DFT results

Q: What does r²SCAN give for rhombohedral AgAsSe2 [R-3m] (at 2 GPa) (remark: doubtful: the gap is so narrow that the bands may be crossed or inverted)?
A: The theoretical lowest direct bandgap is 0.961 eV.
Experimentally, AgAsSe2 (rocksalt (B1), Fm-3m) at ambient pressure has a band gap of 0.9 eV.

Q: What does GGA-PBEsol give for 2H-GaAs (at 2 GPa)?
A: The theoretical lowest direct bandgap is 0.632 eV.
As measured, GaAs (cubic, F-43m) at ambient pressure has a band gap of 1.4 eV (298 K).

Q: What does GGA-PBEsol give for orthorhombic GaAl2Sb3 [Imm2] (+0.75% uniaxial strain along [010])?
A: The theoretical lowest direct bandgap is 0.850 eV.

Task: estimate the GGA-PBEsol result for rhombohedral ordered Ba0.5Sr0.5TiO3 [R3m] (+2% biaxial strain in the (0001) plane).
Answer: theoretical lowest direct bandgap 2.179 eV
In experiments on Ba0.5Sr0.5TiO3 (alloy, Pm-3m), the smallest direct gap is 3.96 eV (film, optical transmittance).

Q: What does GW (G₀W₀@PBE) give for orthorhombic TlAlPAs [Pmm2]?
A: The theoretical lowest direct bandgap is 0.553 eV.

Task: estimate the B3LYP result for trigonal ordered Mg0.25Zn0.75S [P3m1].
Answer: theoretical lowest direct bandgap 3.889 eV
Measurements on Mg0.25Zn0.75S (alloy, P63mc) find a band gap of 3.95 eV (film, 300 K, optical transmission).

Task: estimate the LDA result for monoclinic ordered In0.25Ga0.75P [Cm] (+3.6% biaxial strain in the (100) plane, other dimensions held).
Answer: theoretical lowest direct bandgap 0.591 eV

Q: What does MS2 give for tetragonal ordered Hf0.75Ti0.25O2 [P-42m] (on the lattice of Hf3ZrO8)?
A: The theoretical lowest direct bandgap is 3.821 eV.

Q: What does HSE06@PBE give for trigonal ordered SnPtS3.5Se0.5 [P3m1] (remark: doubtful: the step to a band edge, which was taken from another method's bands, may not hold here)?
A: The theoretical lowest direct bandgap is 1.863 eV.

Task: estimate the GW (G₀W₀@PBE) result for rutile TiO2 [P42/mnm].
Answer: theoretical lowest direct bandgap 3.166 eV
Experimentally, TiO2 (P42/mnm) has a smallest direct gap of 3.2 eV (rutile).

Task: estimate the GGA-PBE result for monoclinic Cd6ZnS7 [Cm] (+1.12% shear strain between [100] and [010]).
Answer: theoretical lowest direct bandgap 1.228 eV

Q: What does GGA-PBE give for orthorhombic HfWO5 [Pmc21]?
A: The theoretical lowest direct bandgap is 2.521 eV.